Simulation summary

Within PBEsol, rhombohedral ordered Mg2PCl0.5I0.5 (No. 166) is found to have a hole effective mass (harmonic mean over directions) of 0.369 mₑ. Within MACE-MPA-0 (machine-learned potential), cubic UV2 (No. 227) (+3% [001] uniaxial strain) is found to have an average volume per atom of 16.4 A^3/atom. Within PBEsol, hexagonal V4ZnC2As (No. 187) is found to have a lowest optical phonon frequency at Γ (imaginary shown as negative) of 103.6 cm⁻¹. Within MN12-SX, tetragonal AgCu (No. 123) (remark: doubtful) is found to have a Fermi-surface average of vF of 14.94 10⁵ m/s. In the lab, PbO (P4/nmm) shows a smallest direct gap of 2.84 eV (300 K, optical absorption). PbO (P63mc) was studied in LC-ωPBE, where its calculated lowest direct bandgap equals 6.693 eV. cubic Ca2BiTaO6 (No. 225) was studied in r2SCAN, where its average volume per atom equals 15.1 A^3/atom. rhombohedral Ni5Cu3 (No. 166) was studied in SevenNet-0 (machine-learned potential) (remark: without LO-TO splitting), where its highest Γ-point phonon frequency equals 293 cm⁻¹. When La4Pb3 (I-43d) is measured, the formation enthalpy is -489.1 kJ/mol (300 K, direct isoperibol calorimetry). Within r2SCAN, La4Pb3 (R-3) (remark: doubtful) is found to have a formation enthalpy of -0.81 eV atom⁻¹. rhombohedral MnPd2Al4 (No. 166) (spins antiparallel between neighbouring (10-11) planes) was studied in PBEsol, where its mean density of states in a window of roughly ±0.4 eV centred on EF equals 0.543 states/eV per atom, its max. atomic spin moment ms equals 2.073 Bohr magnetons and its total energy relative to the ferromagnetically initialized calculation equals 36.65 meV per Mn atom. tetragonal NaLi2MoO4 (No. 112) was studied in PBEsol, where its formation enthalpy equals -1.96 eV atom⁻¹. triclinic ordered RbInAs0.75P0.25 (No. 1) (using the K4In4As3P cell parameters) was studied in RS-DDH, where its calculated lowest direct bandgap equals 1.581 eV. hexagonal caesium bifluoride (CsHF2) (No. 194) was studied in r2SCAN, where its average volume per atom equals 23.4 A^3/atom. Within r2SCAN, orthorhombic Mn5Au (No. 65) is found to have an average volume per atom of 15.3 A^3/atom. trigonal NbSn4S8Se2 (No. 156) was studied in r2SCAN+rVV10, where its lattice constant a equals 3.637 Å, its c equals 29.99 Å, its density ρ equals 4.746 g/cm3, its mean nearest-neighbor separation equals 2.571 Å, its smallest first-neighbour distance of selenium equals 2.642 Å and its largest Se–ligand distance in the first coordination shell equals 2.660 Å. In experiments on W2C (P-31m), a = 5.19, c = 4.724 Å (neutron powder diffraction). In experiments on W2C (hexagonal), the density is 17.15 g/cm³ (X-ray). epsilon-tungsten hemicarbide was studied in r2SCAN, where its lattice constant a equals 5.234 Å, its c equals 4.750 Å, its density ρ equals 16.79 g/cm3 and its mean nearest-neighbor separation equals 2.103 Å. tetragonal Al4GaN4As (No. 119) (+1.5% [001] uniaxial strain) was studied in r2SCAN, where its mean density of states in a window of roughly ±0.2 eV centred on EF equals 0.103 states/eV per atom, its strain-induced change in total energy equals 1.227 meV/atom and its σ_uniaxial (tensile > 0) equals 2.092 GPa.